DFT results

According to PET-OMat-S (machine-learned potential), Nb$_2$S$_3$Se (P3m1, #156) (remark: doubtful: it includes the strain energy of another functional's geometry) has a formation energy from the elements of -0.97 eV/atom.
At the MACE-MPA-0 (machine-learned potential) level, Mg$_5$HgO$_6$ (Cmmm, #65) shows an average volume per atom of 10.7 Å^3/atom.
According to PBEsol, SnSi7 (Amm2) (-1% biaxial strain in the (001) plane) (remark: doubtful: differences from other cells or methods may come from unequal k-meshes, smearings or other settings; without LO-TO splitting) has a highest optical phonon frequency at Γ of 492 1/cm.
According to r2SCAN+D3(BJ), NbWMo$_2$S$_8$ (Pmm2, #25) (-3% biaxial strain in the (010) plane) has a density of states N(E) averaged over approximately E$_F$ ± 0.4 eV of 0.223 states/eV per atom, an elastic strain energy of 30.57 meV atom⁻¹ and a direction-averaged in-plane stress σ$_{ip}$ (positive for tension) of -9.441 GPa.
At the PET-MAD-S 1.6 (machine-learned potential) level, CaGa$_4$O$_7$ (C2/c, #15) (-1% uniaxial strain along [001]) shows an elastic strain energy of 0.650 meV atom⁻¹ and a uniaxial tensile stress (negative in compression) of -1.526 GPa.
At the PET-OMat-S (machine-learned potential) level, ZrPdAuIn (P4mm) shows a formation energy from the elements of -0.52 eV/atom.
Experimentally, KNbO3 (Amm2) has a formation enthalpy of -1336 kJ/mol (orthorhombic perovskite, powder, 298 K, oxide melt solution calorimetry with thermochemical cycle). At the AM05 level, orthorhombic KNbO$_3$ (remark: doubtful: it includes the strain energy of another functional's geometry) shows a formation energy from the elements of -2.50 eV/atom.
At the PW91 level, Ga2PAs (P-4m2) (+1% biaxial strain in the (100) plane) shows a hole effective mass (harmonic mean over directions) of 0.093 m_e, an elastic strain energy of 2.349 meV atom⁻¹ and a direction-averaged in-plane stress σ$_{ip}$ (positive for tension) of 1.511 GPa.